Calculated properties

When Ta3Al3C5 (space group No. 194) is calculated with r2SCAN meta-GGA, the ρ is 9.298 g/cm^3, the nearest-neighbor distance averaged over all atoms is 2.083 Å, the a-axis lattice constant is 3.251 Å, the c-axis length is 26.69 Å and the avg. NN distance at the Ta site (6 neighbors) is 2.296 Å.
We ran PBE+D3(BJ) on NbSSe (space group No. 156) and found that its ρ is 5.652 g/cm^3, its nearest-neighbor distance averaged over all atoms is 2.518 Å, its a-axis lattice constant is 3.361 Å, its c-axis length is 24.49 Å and its avg. NN distance at the Nb site (6 neighbors) is 2.531 Å.
In experiments on GeTe (Fm-3m), the density is 6.14 g/cm³ (halite) and a = 6.01 Å (β, rock-salt, high-temperature phase, stable above 630-700 K). When rock salt GeTe is calculated with DFT (PBEsol), the ρ is 6.449 g/cm^3, the nearest-neighbor distance averaged over all atoms is 2.954 Å, the a-axis lattice constant is 5.908 Å and the avg. NN distance at the Te site (6 neighbors) is 2.954 Å.
We ran DFT (PBEsol) on CdCu3O4 (space group No. 221) and found that its ρ is 7.402 g/cm^3, its nearest-neighbor distance averaged over all atoms is 2.175 Å, its a-axis lattice constant is 4.350 Å and its avg. NN distance at the Cu site (6 neighbors) is 2.175 Å.
When RhCuAl4 (space group No. 123) is calculated with DFT (PBEsol), the ρ is 4.646 g/cm^3, the nearest-neighbor distance averaged over all atoms is 2.521 Å, the a-axis lattice constant is 4.245 Å, the c-axis length is 5.442 Å and the avg. NN distance at the Rh site (10 neighbors) is 2.561 Å.
We ran DFT (PBE) on Al3InP4 (space group Amm2) (Imm2 order) and found that its ρ is 2.999 g/cm^3, its nearest-neighbor distance averaged over all atoms is 2.402 Å, its a-axis lattice constant is 3.968 Å, its unit-cell edge length b is 7.943 Å and its c-axis length is 11.23 Å.
When Ga3AlN2As2 (space group No. 8) is calculated with DFT (PBEsol), the ρ is 5.186 g/cm^3, the nearest-neighbor distance averaged over all atoms is 2.073 Å, the a-axis lattice constant is 12.20 Å, the unit-cell edge length b is 3.569 Å, the c-axis length is 6.182 Å and the β angle of the conventional unit cell is 99.76 deg.
In experiments on Pt (Fm-3m), the density is 21.46 g/cm³ (fcc, 298 K, X-ray density) and a = 3.92 Å (fcc). We ran DFT (PBE) on fcc Pt and found that its ρ is 20.71 g/cm^3, its nearest-neighbor distance averaged over all atoms is 2.807 Å, its a-axis lattice constant is 3.970 Å and its avg. NN distance at the Pt site (12 neighbors) is 2.807 Å.
When SnC (space group No. 186) is calculated with DFT (PBE), the ρ is 6.639 g/cm^3, the nearest-neighbor distance averaged over all atoms is 2.197 Å, the a-axis lattice constant is 3.588 Å, the c-axis length is 11.73 Å and the avg. NN distance at the Sn site (4 neighbors) is 2.198 Å.
When Hf4AlN3 (space group P63/mmc) is calculated with DFT (PBEsol), the ρ is 12.19 g/cm^3, the nearest-neighbor distance averaged over all atoms is 2.313 Å, the a-axis lattice constant is 3.164 Å, the c-axis length is 24.61 Å and the mean radius of the first coordination shell around the hafnium site is 2.236 Å.
We ran DFT (PBEsol) on CoMo2 (space group Fmmm) and found that its ρ is 10.30 g/cm^3, its nearest-neighbor distance averaged over all atoms is 2.529 Å, its a-axis lattice constant is 3.528 Å, its unit-cell edge length b is 3.882 Å, its c-axis length is 11.81 Å and its avg. NN distance at the Co site (8 neighbors) is 2.576 Å.
In the lab, PbSnS2 (teallite, GeS type, Pnma) shows a density of 6.501 g/cm³ (298 K, X-ray diffraction). We ran rev-vdW-DF2 on PbSnS2 (space group P21/m) and found that its ρ is 6.318 g/cm^3.
When CuGaSeTe (space group No. 156) is calculated with DFT (PBEsol), the ρ is 5.850 g/cm^3, the nearest-neighbor distance averaged over all atoms is 2.430 Å, the a-axis lattice constant is 4.075 Å, the c-axis length is 6.709 Å and the avg. NN distance at the Cu site (4 neighbors) is 2.453 Å.
We ran DFT (PBE) on KFeTi2O6 (space group No. 123) and found that its ρ is 4.114 g/cm^3, its nearest-neighbor distance averaged over all atoms is 2.075 Å, its a-axis lattice constant is 3.883 Å, its c-axis length is 7.674 Å and its avg. NN distance at the Fe site (12 neighbors) is 2.615 Å.
When Mg2SnZnO4 (space group No. 107) is calculated with DFT (PBEsol), the ρ is 5.299 g/cm^3, the nearest-neighbor distance averaged over all atoms is 2.073 Å, the a-axis lattice constant is 3.075 Å, the c-axis length is 19.66 Å and the avg. NN distance at the Zn site (4 neighbors) is 2.084 Å.
We ran DFT (PBEsol) on PbMg5S2Se4 (space group Cm) and found that its ρ is 3.689 g/cm^3, its nearest-neighbor distance averaged over all atoms is 2.533 Å, its a-axis lattice constant is 18.06 Å, its unit-cell edge length b is 4.178 Å, its c-axis length is 8.675 Å and its β angle of the conventional unit cell is 102.9 deg.